Simulation summary

NaW2N3 in P63/mmc
functional: r2SCAN
volume per atom: 10.5 Å^3/atom

molybdenum trioxide (MoO3) in #7
functional: r2SCAN+U
volume per atom: 13.3 Å^3/atom
measured: MoO3 (Pnma): volume = 12.68 Å³/atom (293 K, diffraction)

Er4Al in I4/mmm
functional: r2SCAN
volume per atom: 27.6 Å^3/atom

LuFe3CoAs12 in R-3
functional: r2SCAN
volume per atom: 16.5 Å^3/atom

BaYAlTiO6 in #8
functional: r2SCAN
volume per atom: 11.6 Å^3/atom

delafossite copper scandium oxide in #166
functional: r2SCAN+U
volume per atom: 12.8 Å^3/atom
measured: volume = 12.75 Å³/atom (diffraction)

KTi2SbO6 in #25
functional: r2SCAN
volume per atom: 13.2 Å^3/atom

perovskite YGaO3
functional: r2SCAN
volume per atom: 11.0 Å^3/atom

Hf2Co17 in #166
functional: r2SCAN
volume per atom: 11.9 Å^3/atom

CaB2C16 in Cmmm
functional: r2SCAN
volume per atom: 11.6 Å^3/atom

delafossite silver ferrite in #166
functional: r2SCAN+U
volume per atom: 12.5 Å^3/atom
measured: volume = 12.39 Å³/atom (diffraction)

Mg8Ru5Os3B32 in Pm
functional: r2SCAN+rVV10
volume per atom: 9.3 Å^3/atom

In3S4 in #8
functional: r2SCAN
volume per atom: 24.1 Å^3/atom
measured: In3S4 (Fd-3m): volume = 22.02 Å³/atom (diffraction)

tin(II) tetrafluoroborate (Sn(BF4)2) in #5
functional: HSE06+D3
volume per atom: 13.4 Å^3/atom

Zr6PtPb in Pm-3
functional: r2SCAN
volume per atom: 21.4 Å^3/atom

LiCu2Sn in #194
functional: r2SCAN
volume per atom: 15.0 Å^3/atom

Ni3Sb in Pm-3m
functional: r2SCAN
volume per atom: 12.6 Å^3/atom
measured: Ni3Sb (Pmmn): volume = 13.02 Å³/atom (diffraction)

TlTaS2 in #187
functional: r2SCAN+rVV10
volume per atom: 21.8 Å^3/atom

SnGeTeSe in #31
functional: r2SCAN+rVV10
volume per atom: 27.9 Å^3/atom

TaNi2TeSe in #62
functional: r2SCAN+rVV10
volume per atom: 18.5 Å^3/atom

YMg5Al9C10 in #1
functional: r2SCANh
volume per atom: 11.9 Å^3/atom

ScTi3C4 in #65
functional: r2SCAN
volume per atom: 10.7 Å^3/atom

MoBO3 in #182
functional: r2SCAN
volume per atom: 10.2 Å^3/atom

NaNbSiO5 in P21/c
functional: r2SCAN+rVV10
volume per atom: 12.0 Å^3/atom